Calculated properties

| crystal | space group | case | method | result | observed |
|---|---|---|---|---|---|
| Ga2NP | P3m1, #156 | -1.5% equibiaxial strain in (0001), other strain components zero | PBEsol | mean distance to the nearest neighbour 2.048 Å; shortest distance from N to its first shell of neighbours 1.946 Å; longest distance from N to its first shell of neighbours 2.064 Å | - |
| Ruddlesden-Popper SnBa2O4 | - | - | PBE | volume 17.0 Å³/atom | volume = 16.17 Å³/atom (diffraction) |
| VNBr | P-3m1 | - | PBE+D3(BJ) | net moment 0.12 μB/atom | - |
| InScAsCl | R3m | at 8 GPa | r²SCAN+rVV10 | lowest optical phonon at the zone centre (negative if imaginary) 35.48 cm⁻¹ | - |